[PBEsol] B3PSb2 [P3m1], -1% biaxial strain in the (0001) plane: electron effective mass m* = 0.33 m0
[SevenNet-l3i5 (machine-learned potential)] ScGaSi2O7 [C2]: incompressibility = 157 GPa
[PBE] trigonal In3SbPAs [P3m1]: lattice constant a = 4.426 Å, c-axis length = 10.87 Å, mass density = 5.151 g/cm³, nearest-neighbor distance averaged over all atoms = 2.666 Å
[PBE+D3] rhombohedral Sb2Te3 [R-3m], P = 1 GPa: calculated E_gap = 0.00 eV [lab value: Sb2Te3 (tetradymite, R-3m) at ambient pressure: band gap = 0.3 eV (298 K)]
[PBE] Pb3HfNb2O9 [P4/mmm], on the lattice of Pb3HfTi2O9: electronic DOS in a window of about ±0.4 eV centered on the Fermi energy = 0.281 states/eV per atom
[PBE] tetragonal Hf2InAgO6 [P4/mmm]: formation energy from the elements = -2.13 eV/atom
[PBE+U] orthorhombic GdCsGeS4 [P212121]: volume per atom = 29.2 Å³/atom
[PBE] LuYAl2O6 [P4/mmm]: electron effective mass m* = 0.47 m0
[r²SCAN] orthorhombic PtNi2Fe [Pmmm] (remark: doubtful: it includes the strain energy of another functional's geometry): formation energy from the elements = -0.14 eV/atom
[PBE] orthorhombic Bi2Cu3Ag3 [Pmm2]: lattice constant a = 4.462 Å, b = 5.807 Å, c-axis length = 5.922 Å, mass density = 10.09 g/cm³, nearest-neighbor distance averaged over all atoms = 2.741 Å, shortest Ag–neighbor distance in the first coordination shell = 2.701 Å
[PBE] rhombohedral CdPb3S4 [R-3m], biaxial ε∥ = +2%, (0001) plane: electron effective mass m* = 0.19 m0
[PET-MAD-S 1.6 (machine-learned potential)] trigonal MoW2HfN4 [P-3m1], biaxial ε∥ = -1.2%, (11-20) plane: strain energy per atom = 5.877 meV per atom, direction-averaged in-plane stress σip (positive for tension) = -7.352 GPa
[rev-vdW-DF2] FePC [R-3m]: volume per atom = 12.2 Å³/atom
[PBEsol] tetragonal LaSi2NbO8 [I-4m2], biaxial ε∥ = +2.4%, (100) plane: strain energy per atom = 17.45 meV per atom, direction-averaged in-plane stress σip (positive for tension) = 9.691 GPa
[PBE] WFe [Cmmm], +2% uniaxial strain along [001]: electronic DOS in a window of about ±0.4 eV centered on the Fermi energy = 0.769 states/eV per atom, maximum spin magnetic moment on a single atom = 2.008 Bohr magnetons
[PBEsol] monoclinic Ti2CN [C2/m]: formation energy from the elements = -1.48 eV/atom
[GFN1-xTB (tight binding)] orthorhombic ordered Si0.5Ge0.5 [Ama2]: calculated smallest direct gap = 0.269 eV
[r2SCAN+rVV10] monoclinic SnHfS4 [P2/m]: volume per atom = 22.8 Å³/atom
[HSE06] orthorhombic ordered Sn0.5Si0.5O2 [Cmmm], P = 2 GPa: calculated E_gap = 3.75 eV
[PBEsol] ferroelectric NbLiO3 [R3c], biaxial ε∥ = +1.5%, (11-20) plane: out-of-plane strain normal to (11-20) = -0.949 %
[PET-OMAD-S (machine-learned potential)] Sn4PbGeS6 [C2/m] (remark: without LO-TO splitting): top zone-centre optical mode = 240 cm^-1
[LDA] tetragonal Al2BiScO6 [P4/mmm]: softest optical mode frequency at q = 0 (negative if unstable) = -258.2 cm^-1
[PBE] monoclinic CdZnHg3SeTe4 [Cm], biaxial ε∥ = +2.4%, (010) plane: strain energy per atom = 7.625 meV per atom, direction-averaged in-plane stress σip (positive for tension) = 1.520 GPa
[PBE] SnAs2CSe5 [P3m1] (remark: doubtful: it includes the strain energy of another functional's geometry): formation energy from the elements = 0.38 eV/atom
[PBE+D3(BJ)] orthorhombic As2O3 [Pccn]: volume per atom = 15.5 Å³/atom [lab value: As2O3 (P21/c): volume = 15.30 Å³/atom (diffraction)]
[AM05] tetragonal Cd5Li2 [P4/mbm], fixed Li2Sn5 cell: calculated E_gap = 0.00 eV
[WC] cubic perovskite NbNaO3 (remark: doubtful: it includes the strain energy of another functional's geometry): ΔE relative to R3c = 24.17 meV per atom
[MACE-MPA-0 (machine-learned potential)] rhombohedral AlLuO3 [R3m]: formation energy from the elements = -3.45 eV/atom
[PBE+D3(BJ)] 1T-HfSe2, biaxial ε∥ = -0.5%, (0001) plane: volume per atom = 24.0 Å³/atom
[MACE-MPA-0 (machine-learned potential)] monoclinic ZrHfSc4Ba2O12 [Pm]: formation energy from the elements = -3.41 eV/atom
[SevenNet-l3i5 (machine-learned potential)] cubic SnReNi2 [Fm-3m]: softest optical mode frequency at q = 0 (negative if unstable) = 114.8 cm^-1
[PBEsol] La2TiBiO6 [R3], at 2 GPa: volume per atom = 15.0 Å³/atom